Computed values

We ran r2SCAN meta-GGA on a Rb-on-Ba substitution (9-fold site) in Sc₄Ba₃O₉ in R-3m, rhombohedral (8.33% Rb) (remark: doubtful: the moment doesn't fit the electron count, so bands are partly filled on this k-mesh) and found that its net spin magnetisation per cell is 0.827 μB and its largest single-site spin moment (m_max) is 0.047 μB. When the (10-10) surface of CoAlF6 in R-3 (7.2 Å film) is calculated with r²SCAN+rVV10, the net magnetic moment μ is 0.50 μB per atom. When a neutral Te interstitial in Pd₂SbTe₃ in P-3, trigonal (36-atom cell) is calculated with HSE06 hybrid DFT, the electronic density of states near the Fermi level (within about 0.4 eV) is 0.445 states/eV per atom. We ran PBEsol+DMFT on RhMnAs in P6₃mc, hexagonal and found that its largest long-lived d-shell local moment in the paramagnetic state is 3.460 μB and its max. instantaneous d moment is 3.624 μB. We ran HSE06 hybrid DFT on the RaO (110) surface in Fm-3m, cubic (16.0 Å film) and found that its E_vac − E_CBM is 0.99 eV. As measured, undoped GeO2 (rutile, P42/mnm) has a band gap of 4.68 eV (10 K, optical absorption). When a neutral vacant Ge site in alpha-cristobalite GeO₂ in P4₁2₁2, tetragonal (24-atom cell) is calculated with DFT-LDA (remark: doubtful), the theoretical maximum bandgap in the neighbourhood of the Fermi energy is 1.447 eV. When FeRh2Pt in P4/mmm is calculated with r²SCAN+rVV10, the electronic density of states near the Fermi level (within about 0.4 eV) is 0.710 states/eV per atom, the spin polarisation near the Fermi level is 8.68 % and the largest single-site spin moment (m_max) is 3.437 μB. In experiments on undoped Sr3Al2O6 (Pa-3), the band gap is 6.3 eV. We ran HSEsol on P substituting for O (next to 2 Al) in Sr3Al2O6 in I4/mmm (1 in 24) and found that its theoretical maximum bandgap in the neighbourhood of the Fermi energy is 1.867 eV, its theoretical energy gap between occupied and unoccupied states is 1.867 eV, its net spin magnetisation per cell is 1 μB and its largest single-site spin moment (m_max) is 0.438 μB.